First-principles data

lutetium yttrium oxide (Lu5YO9) (space group No. 156) by TASK => theoretical minimum direct band gap 6.021 eV
scandium gallium nitride (Sc4Ga3N7) (space group No. 71), in the Sc4In3N7 lattice by r2SCAN meta-GGA => theoretical minimum direct band gap 1.560 eV
Al2PSb (space group No. 26), +2.4% [001] uniaxial strain by HSE06 hybrid DFT => theoretical minimum direct band gap 1.484 eV
Al2SbBi (space group No. 122) by mBEEF => theoretical minimum direct band gap 1.061 eV
wurtzite AlN (space group P63mc) by WC => theoretical minimum direct band gap 4.190 eV; vs measured: band gap 6.2 eV (2H, 300 K)
alpha-Bi2Te3, -3.6% [1-100] uniaxial strain by rVV10 => theoretical minimum direct band gap 0.247 eV; vs measured: unstrained Bi2Te3 (R-3m): smallest direct gap 0.18 eV
calcium cadmium oxide (CaCdO2) (space group No. 62) by HISS => theoretical minimum direct band gap 2.887 eV; vs measured: Cd0.5Ca0.5O (alloy, Fm-3m): optical gap 2.83 eV
B2NAs (space group P-4m2), +1.6% uniaxial strain along [001], other dimensions held by r2SCAN+rVV10 (remark: doubtful: the gap is so narrow that the bands may be crossed or inverted) => theoretical minimum direct band gap 0.139 eV
SnGeHfO6 (space group No. 149) by revPBE0 => theoretical minimum direct band gap 4.257 eV, VRH shear modulus G 108.7 GPa, Young's modulus E in the Hill approximation 278.3 GPa, C11 380.3 GPa, C12 162.4 GPa, C13 141.2 GPa
BaCaBi2O4I2 (space group No. 38), +1% (001) biaxial strain by HSE06 hybrid DFT => theoretical minimum direct band gap 4.135 eV
sodium lanthanum bismuth sulfide (Na2LaBiS4) (space group No. 10), +1.5% uniaxial deformation along [100], cell otherwise fixed by DD-r2SCANH => theoretical minimum direct band gap 3.304 eV
AgSbO3 (space group C2/m) by HISS+SOC => theoretical minimum direct band gap 2.866 eV; vs measured: AgSbO3 (Fd-3m): band gap 2.3 eV (powder, spectroscopic ellipsometry)
GaSiCN (space group P3m1), on the lattice of AlSiCN by HSE06 hybrid DFT => theoretical minimum direct band gap 4.481 eV
aluminum indium nitride (Al2In3N5) (space group No. 44) by HSE06 hybrid DFT => theoretical minimum direct band gap 1.789 eV; vs measured: Al0.40In0.60N (alloy, P63mc): optical gap 2.3 eV (film, 298 K, apparent gap, high residual carrier concentration, optical transmittance)
GeSbSe3 (space group R-3), +1% uniaxial strain along [1-100], other dimensions held by LAK => theoretical minimum direct band gap 0.530 eV
Al4GaNAs4 (space group No. 82) by r2SCANh => theoretical minimum direct band gap 2.183 eV
NaO (space group Immm) by HSE06@PBE => theoretical minimum direct band gap 4.224 eV
GaAl2BN4 (space group No. 82), pressurized to 9 GPa by HSE06 hybrid DFT => theoretical minimum direct band gap 4.388 eV
GaAl3BAs5 (space group No. 160), -1.5% (0001) biaxial strain by DD-r2SCANH+SOC => theoretical minimum direct band gap 1.002 eV
CaAg2SiSe4 (space group No. 121) by TASK => theoretical minimum direct band gap 1.663 eV
Mg2CdZnO4 (space group R3m) by evGW0@r2SCAN => theoretical minimum direct band gap 3.538 eV
Ca3SiO (space group No. 74) by WC (remark: doubtful: the gap is so narrow that the bands may be crossed or inverted) => theoretical minimum direct band gap 0.028 eV; vs measured: band gap 0.87 eV (powder, diffuse reflectance)
NiPtAg2O4 (space group P2/m), +3% uniaxial strain along [010] by r2SCAN meta-GGA => theoretical minimum direct band gap 0.869 eV
Sb4SSe3Te2 (space group No. 160) by r2SCAN+D4 => theoretical minimum direct band gap 0.484 eV